Simulation summary

crystal  symmetry  case  method  remark  calculated band gap [eV]  experimental value
orthorhombic BaAg2MnTe4  #23  -  HSE06 hybrid DFT  -  0.00  -
delafossite LaCuO2  #166  -1.5% equibiaxial strain in (11-20)  HSE06 hybrid DFT  -  3.76  -
C22Cl14  C2/m  -  HSE06+D3  doubtful: it relaxed to a cell whose proportions differ from the given one's by over 8%  2.59  -
monoclinic ordered GaP0.6As0.4  #5  -  GGA-PBEsol  -  1.25  GaP0.6As0.4 (alloy, F-43m): band gap 2.1 eV (300 K)